[r2SCAN+rVV10] Ca3ZnMnO6 (R-3c): maximum on-site magnetic moment = 2.47 μB, volume magnetization μ_0M = 0.00 T, E(lowest non-FM order) − E(FM) = -9 meV per magnetic atom; vs experiment: ordered moment = 2.43 μB (for Mn, neutron powder diffraction)
[r2SCAN meta-GGA] Fe6 Sn6 Zr1 (P6/mmm): maximum on-site magnetic moment = 2.71 μB, volume magnetization μ_0M = 0.00 T, abs(P(E_F)) = 0.00 %, E(lowest non-FM order) − E(FM) = -8 meV per magnetic atom
[GGA-PBEsol] hexagonal Ni3In (remark: the magnetic order is undecided): maximum on-site magnetic moment = 0.19 μB, volume magnetization μ_0M = 0.12 T, abs(P(E_F)) = 64 %, E(lowest non-FM order) − E(FM) = 1 meV per magnetic atom
[r2SCAN meta-GGA] rhombohedral Th2Fe7 (R-3m): maximum on-site magnetic moment = 2.72 μB, volume magnetization μ_0M = 1.26 T, abs(P(E_F)) = 43 %, E(lowest non-FM order) − E(FM) = 71 meV per magnetic atom; vs experiment: Th2Fe7 (Ce2Ni7 type, P63/mmc): saturation moment per atom = 1.07 μB (0 K)
[r2SCAN+U] Cu7 F32 Hg1 Sr8 (Immm) (remark: the magnetic order is undecided): maximum on-site magnetic moment = 0.80 μB, volume magnetization μ_0M = 0.02 T, E(lowest non-FM order) − E(FM) = 0.0 meV per magnetic atom
[r2SCAN+rVV10] silver chromium thiophosphate (C2/c): maximum on-site magnetic moment = 2.80 μB, volume magnetization μ_0M = 0.00 T, E(lowest non-FM order) − E(FM) = -1 meV per magnetic atom
[r2SCAN meta-GGA] Al4 Fe3 Mn1 (I4/mmm): maximum on-site magnetic moment = 3.19 μB, volume magnetization μ_0M = 0.65 T, abs(P(E_F)) = 29 %, E(lowest non-FM order) − E(FM) = -131 meV per magnetic atom
[r2SCANh] Au8 Mn1 S16 Sc7 (C2/m) (remark: the magnetic order is undecided): maximum on-site magnetic moment = 3.88 μB, volume magnetization μ_0M = 0.06 T, E(lowest non-FM order) − E(FM) = 0.0 meV per magnetic atom
[r2SCAN meta-GGA] Heusler Co2NbSn: maximum on-site magnetic moment = 1.45 μB, volume magnetization μ_0M = 0.60 T, abs(P(E_F)) = 93 %, E(lowest non-FM order) − E(FM) = 85 meV per magnetic atom; vs experiment: saturation moment per atom = 0.13 μB (L2_1)
[r2SCANh] spinel cobalt gallate: maximum on-site magnetic moment = 2.50 μB, volume magnetization μ_0M = 0.00 T, E(lowest non-FM order) − E(FM) = -10 meV per magnetic atom
[r2SCAN meta-GGA] Co4 Fe3 Si1 (I4/mmm): maximum on-site magnetic moment = 3.13 μB, volume magnetization μ_0M = 2.04 T, abs(P(E_F)) = 27 %, E(lowest non-FM order) − E(FM) = 201 meV per magnetic atom
[r2SCAN meta-GGA] C1 Mg2 Sc6 (Fm-3m) (remark: the magnetic order is undecided): maximum on-site magnetic moment = 0.04 μB, volume magnetization μ_0M = 0.03 T, abs(P(E_F)) = 42 %
[r2SCAN meta-GGA] Ga3 Mn2 (P4/mmm): maximum on-site magnetic moment = 3.37 μB, volume magnetization μ_0M = 0.00 T, abs(P(E_F)) = 0.00 %, E(lowest non-FM order) − E(FM) = -54.1 meV per magnetic atom
[r2SCAN+U] Mn1 O6 Sm2 Ti1 (P2_1/c) (remark: 4f moments left out): maximum on-site magnetic moment = 4.17 μB, volume magnetization μ_0M = 0.00 T, E(lowest non-FM order) − E(FM) = -3 meV per magnetic atom
[r2SCAN meta-GGA] B2 Mo2 Ru1 (P4/mbm): maximum on-site magnetic moment = 0.73 μB, volume magnetization μ_0M = 0.27 T, abs(P(E_F)) = 21 %, E(lowest non-FM order) − E(FM) = 14 meV per magnetic atom
[r2SCAN+U] As2 Fe1 Na1 O7 (P2_1/c): maximum on-site magnetic moment = 4.03 μB, volume magnetization μ_0M = 0.00 T, E(lowest non-FM order) − E(FM) = -17 meV per magnetic atom
[PBE0] Ag7 Au8 Ba1 F32 (I422): maximum on-site magnetic moment = 0.07 μB, volume magnetization μ_0M = 0.02 T
[r2SCAN meta-GGA] rhombohedral Th2Co17: maximum on-site magnetic moment = 1.91 μB, volume magnetization μ_0M = 1.27 T, abs(P(E_F)) = 69 %, E(lowest non-FM order) − E(FM) = 95 meV per magnetic atom; vs experiment: saturation moment per atom = 1.27 μB (Th2Zn17 type, 0 K)
[r2SCAN meta-GGA] Fe5In2Si (I4/mmm): maximum on-site magnetic moment = 2.74 μB, volume magnetization μ_0M = 0.00 T, abs(P(E_F)) = 0.00 %, E(lowest non-FM order) − E(FM) = -29 meV per magnetic atom
[r2SCAN meta-GGA] Ni3 Sb1 (Pm-3m) (remark: the magnetic order is undecided): maximum on-site magnetic moment = 0.13 μB, volume magnetization μ_0M = 0.09 T, abs(P(E_F)) = 21 %, E(lowest non-FM order) − E(FM) = 1 meV per magnetic atom
[r2SCAN meta-GGA] orthorhombic NdVO3 (remark: 4f moments left out): maximum on-site magnetic moment = 1.46 μB, volume magnetization μ_0M = 0.00 T, E(lowest non-FM order) − E(FM) = -35 meV per magnetic atom
[r2SCAN meta-GGA] Fe3 Ga1 Si2 (P6/mmm): maximum on-site magnetic moment = 2.02 μB, volume magnetization μ_0M = 0.00 T, abs(P(E_F)) = 0.00 %, E(lowest non-FM order) − E(FM) = -45 meV per magnetic atom
[r2SCAN meta-GGA] B2 GdZn: maximum on-site magnetic moment = 7.29 μB, volume magnetization μ_0M = 1.96 T, abs(P(E_F)) = 12 %, E(lowest non-FM order) − E(FM) = 34 meV per magnetic atom; vs experiment: saturation moment per atom = 3.68 μB (CsCl-type cubic, 5 K, SQUID magnetometry)
[r2SCAN meta-GGA] TiMnFe4 (F-43m): maximum on-site magnetic moment = 3.64 μB, volume magnetization μ_0M = 1.71 T, abs(P(E_F)) = 69 %, E(lowest non-FM order) − E(FM) = 137 meV per magnetic atom
[r2SCAN meta-GGA] Br2 Cu1 Se6 (P-1): maximum on-site magnetic moment = 0.40 μB, volume magnetization μ_0M = 0.00 T, E(lowest non-FM order) − E(FM) = -8 meV per magnetic atom
[r2SCAN meta-GGA] Mn31VN32 (I4/mmm): maximum on-site magnetic moment = 3.40 μB, volume magnetization μ_0M = 0.03 T, abs(P(E_F)) = 2 %, E(lowest non-FM order) − E(FM) = -121.7 meV per magnetic atom
[r2SCAN+U] SrCu4F12 (C2/m): maximum on-site magnetic moment = 1.15 μB, volume magnetization μ_0M = 0.00 T, E(lowest non-FM order) − E(FM) = -92 meV per magnetic atom
[r2SCAN+rVV10] CrUSe4 (P2/m) (remark: the magnetic order is undecided): maximum on-site magnetic moment = 2.88 μB, volume magnetization μ_0M = 0.00 T, E(lowest non-FM order) − E(FM) = -1 meV per magnetic atom
[r2SCAN meta-GGA] Co12Pt17 (I-43m): maximum on-site magnetic moment = 2.23 μB, volume magnetization μ_0M = 0.93 T, abs(P(E_F)) = 55 %, E(lowest non-FM order) − E(FM) = 50 meV per magnetic atom
[r2SCAN+rVV10] K1 Te3 V2 (R-3m) (remark: the magnetic order is undecided): maximum on-site magnetic moment = 2.43 μB, volume magnetization μ_0M = 0.35 T, abs(P(E_F)) = 100 %, E(lowest non-FM order) − E(FM) = 3 meV per magnetic atom
[r2SCAN+U] LiNiBO3 (P-6) (remark: the magnetic order is undecided): maximum on-site magnetic moment = 1.67 μB, volume magnetization μ_0M = 0.14 T, E(lowest non-FM order) − E(FM) = -5 meV per magnetic atom
[r2SCAN+rVV10] As16 Co1 In7 Mg4 Sn4 (I-4): maximum on-site magnetic moment = 1.98 μB, volume magnetization μ_0M = 0.03 T, abs(P(E_F)) = 96 %, E(lowest non-FM order) − E(FM) = 19 meV per magnetic atom